Calculated properties

[DFT-PBE] Ti2CN (P3m1): DOS within ~0.4 eV of EF = 0.312 states/eV per atom
[DFT (LDA)] VMoSe₃S (P3m1, #156), 2 GPa: electronic DOS g(EF) = 0.605 states/eV per atom, spin polarization near the Fermi level = -11.93 %, highest spin moment of any atom = 0.198 μB
[PET-OMat-S (machine-learned potential)] ordered Hf₀.₅Ti₀.₅Si (P2₁/m, #11), (001) in-plane biaxial strain of +2.4%, no out-of-plane cell relaxation: elastic strain energy = 19.53 meV atom⁻¹, average in-plane stress (tensile positive) = 7.614 GPa
[DFT-PBEsol] TaNbO₅ (C2/m, #12), 3 GPa: calculated smallest direct gap = 1.892 eV
[DFT-PBEsol] CoGaAl (F-43m, #216): lowest optical-branch frequency at the BZ center (negative for an imaginary mode) = 217.9 1/cm
[DFT-PBE] SrTaNO2 (Ama2) (remark: doubtful: it includes the strain energy of another functional's geometry): formation energy from the elements = -2.40 eV per atom
[DFT-PBE] ordered K₁.₅Na₀.₅SO₄ (P-3m1, #164), 5 GPa: atomic volume = 13.6 Å3/atom [measured: K1.5Na0.5SO4 (P-3m1) at ambient pressure: volume = 14.59 Å³/atom (diffraction)]
[r2SCAN+rVV10] hexagonal molybdenum(IV) telluride (remark: without LO-TO splitting): highest-frequency Γ mode without LO–TO splitting = 293 1/cm [measured: highest zone-centre phonon = 290 cm⁻¹ (micro-Raman)]
[DFT-PBEsol] ζ′-Au₅Sn, (0001) in-plane biaxial strain of +1.5%, no out-of-plane cell relaxation (remark: doubtful: the k-mesh, or the interpolation on it, may be too coarse): elastic strain energy = 7.320 meV atom⁻¹, average in-plane stress (tensile positive) = 4.236 GPa
[DFT (LDA)] ordered In₀.₄Ga₀.₄Al₀.₂N (R3m, #160), uniaxially strained by +3% along [11-20]: electron band mass = 0.26 m₀
[DFT (LDA)] VNbSe4 (P-6m2): DOS within ~0.2 eV of EF = 0.825 states/eV per atom, spin polarization near the Fermi level = -15.47 %, highest spin moment of any atom = 0.572 μB
[DFT-PBEsol] ZrVSe₄ (Pc, #7), (001) in-plane biaxial strain of -3.6%, no out-of-plane cell relaxation: calculated band-gap energy = 0.00 eV
[MACE-MPA-0 (machine-learned potential)] ordered PdNi₃Ge₀.₅Si₃.₅ (Pm, #6), uniaxially strained by -2.25% along [010]: elastic strain energy = 1.326 meV atom⁻¹, uniaxial stress (tension positive) = -1.462 GPa
[SevenNet-l3i5 (machine-learned potential)] ordered BaHfSe₁.₅Te₁.₅ (P-6m2, #187): atomic volume = 32.4 Å3/atom
[DFT-HSE06] alpha-germanium monotelluride: calculated smallest direct gap = 0.977 eV
[PET-OMat-S (machine-learned potential)] PdRuNi₂Ge₂Si₂ (Pm, #6), 10 GPa: atomic volume = 13.2 Å3/atom